Computed values

When hexagonal-diamond Ge [P63/mmc] is calculated with SevenNet-0 (machine-learned potential), the volume per atom is 24 A^3/atom. Measurements on Ge (Fd-3m) find a volume of 22.63 Å³/atom (diffraction).
When a (11-20)-oriented surface of TaNbC2 [P-6m2] (t_film = 3.7 Å) is calculated with DFT-PBE, the WF is 3.9 eV.
We ran PET-OMAD-S (machine-learned potential) on Zr8C7N [Fm-3m] and found that its volume per atom is 13 A^3/atom.
We ran DFT (LDA) on CsKSiF6 [F-43m] and found that its volume per atom is 16 A^3/atom.
We ran DFT-PBE on In2GaTe3 [P-3m1] and found that its density of states within about 0.4 eV of the Fermi energy is 0.449 states/eV per atom.
We ran DFT-PBE on a (11-20)-oriented surface of Ge3C [P3m1] (t_film = 9.1 Å) (remark: doubtful) and found that its density of states within about 0.2 eV of the Fermi energy is 0.138 states/eV per atom.
When Ni at a substitutional site (NiPt) in Pt [Fm-3m] (x_Ni = 3.7%) is calculated with DFT-r2SCAN, the unit-cell parameter a is 3.931 angstrom, the mean distance between the dopant and its 12 nearest neighbours is 2.742 angstrom and the change in average atomic volume is -0.999 %.
We ran DFT-PBEsol on Al substituting for Si in CoNi3Si8 [Pm-3m] (12.5% Al) and found that its unit-cell parameter a is 5.376 angstrom, its mean distance between the dopant and its 4 nearest neighbours is 2.371 angstrom and its change in average atomic volume is 1.124 %.
When a (11-20)-oriented surface of CdZnO2 [P3m1] (t_film = 13.5 Å) is calculated with DFT-PBEsol, the ionization potential is 5.7 eV.
When ZrSnS4 [Imma] is calculated with DFT (LDA) (remark: doubtful: the gap is so narrow that the bands may be inverted), the electron effective mass is 0.52 mₑ.
When Ca12N4AsP3 [Pm] is calculated with DFT-PBEsol, the ΔEf is -1.1 eV per atom.
When Pt3PdSi2 [C222] is calculated with DFT-PBE, the unit-cell parameter a is 5.627 angstrom, the lattice parameter b is 5.978 angstrom and the length of lattice vector c is 5.621 angstrom.